DFT results

We ran B3LYP on Rb3Nb2AsSe11 (Cc) and found that its formation enthalpy is -0.86 eV per atom.

When Cs2Sb (Pnma) (geometry: r2SCAN-rVV10) is calculated with HSE06 with spin-orbit coupling, the calculated band gap is 0.80 eV.

We ran r2SCAN+rVV10 on Ni3Ta (P21/m) and found that its formation enthalpy is -0.34 eV per atom.

In experiments on CaMoO4 (I41/a), the volume is 12.98 Å³/atom (diffraction). When scheelite-type CaMoO4 (I41/a) is calculated with revPBE+D3, the mean atomic volume is 13.2 Å³ per atom.

Measurements on SeYb (Fm-3m) find a volume of 22.67 Å³/atom (diffraction). We ran revTPSS on NaCl-type SeYb and found that its mean atomic volume is 23.9 Å³ per atom.

As measured, ZnAs2 (P21/c) has a = 9.287, b = 7.691, c = 8.01 Å (X-ray diffraction, on the paper's own axes). We ran PBE on ZnAs2 (P21/c) and found that its lattice parameter along the a axis is 9.378 angstrom, its b is 7.803 angstrom, its unit-cell edge length c is 8.148 angstrom and its β angle is 102.57 °.

Measurements on KEuSiS4 (P21) find a volume of 24.64 Å³/atom (170 K, diffraction). When KEuSiS4 (P21) is calculated with r²SCAN, the mean atomic volume is 25.8 Å³ per atom.

When olivine LiMnO4P is calculated with revPBE+D3 (remark: D3 may have made this false), the ion-clamped dielectric constant is 3.29.

In experiments on O3Y2 (Ia-3), the band gap is 5.6 eV (cubic). We ran G₀W₀@r2SCAN, plus r2SCAN's shift by spin-orbit coupling on cubic O3Y2 (r²SCAN-relaxed geometry) and found that its calculated band gap is 6.19 eV.

We ran r2SCAN, corrected for spin-orbit coupling on Br6TeTl2 (P4/mnc) and found that its formation enthalpy is -0.65 eV per atom.

We ran BLYP on 1T-CrTe2 and found that its Cr spin moment is 2.79 Bohr magnetons.

In experiments on Sm (R-3m), the volume is 33.12 Å³/atom (diffraction). We ran BLYP on alpha-Sm (R-3m) and found that its mean atomic volume is 35.4 Å³ per atom.

When CaC2-type KO2 is calculated with r²SCAN, the calculated minimum vertical gap between the valence and conduction bands is 0.48 eV.

As measured, Cu2Mg (Fd-3m) has a = 7.021 Å (diffraction). When C15 Cu2Mg is calculated with AM05, the lattice parameter along the a axis is 6.952 angstrom.

When As2O5 (P212121) is measured, the formation enthalpy is -924.9 kJ/mol. We ran SCAN on orthorhombic As2O5 and found that its formation enthalpy is -1.21 eV per atom.

When RuO2 (P42/mnm) is measured, the formation enthalpy is -305 kJ/mol. We ran optB86b-vdW on RuO2 (Pa-3) and found that its formation enthalpy is -1.15 eV per atom.

When Ag2GeS3 (Cmc21) is measured, a = 11.788, b = 7.075, c = 6.343 Å (300 K, synchrotron powder XRD, on the paper's own axes). We ran revTPSS on Ag2GeS3 (Cmc21) and found that its lattice parameter along the a axis is 11.478 angstrom, its b is 7.174 angstrom and its unit-cell edge length c is 6.449 angstrom.

When Cl2CuO2Sr2 (I4/mmm) is calculated with r2SCAN0 (remark: in its own antiferromagnetic order), the total magnetic moment per atom is 0.00 μB/atom.

Experimentally, KSb (P21/c) has a formation enthalpy of -83 kJ/mol, or -0.43 eV/atom (298 K, thermochemical tables). We ran vdW-DF3-opt2 on KSb (P21/c) and found that its formation enthalpy is -0.47 eV per atom.

When NTh (Fm-3m) is measured, the volume is 17.07 Å³/atom (diffraction). When NaCl-type NTh is calculated with RPBE, the mean atomic volume is 17.6 Å³ per atom.

When Re4Si7 (Cm) is calculated with LDA, the lattice parameter along the a axis is 22.961 angstrom, the b is 3.115 angstrom, the unit-cell edge length c is 8.241 angstrom and the β angle is 92.72 °.

When Al3Li (Pm-3m) is measured, a = 4.01 Å (δ' (L1_2), precipitate in Al-Li alloys). When delta′-Al3Li (Pm-3m) is calculated with revPBE+D3, the lattice parameter along the a axis is 3.929 angstrom.

We ran HSE06 on orthorhombic CuFe2S3 and found that its calculated minimum vertical gap between the valence and conduction bands is 1.98 eV.

When CuWO4 (P-1) is measured, a = 4.71, b = 5.845, c = 4.888 Å (on the paper's own axes). When triclinic CuWO4 (P-1) is calculated with r²SCAN, the lattice parameter along the a axis is 4.717 angstrom, the b is 4.876 angstrom, the unit-cell edge length c is 5.872 angstrom, the unit cell angle ∠(b, c) is 87.82 °, the β angle is 82.16 ° and the γ is 86.95 °.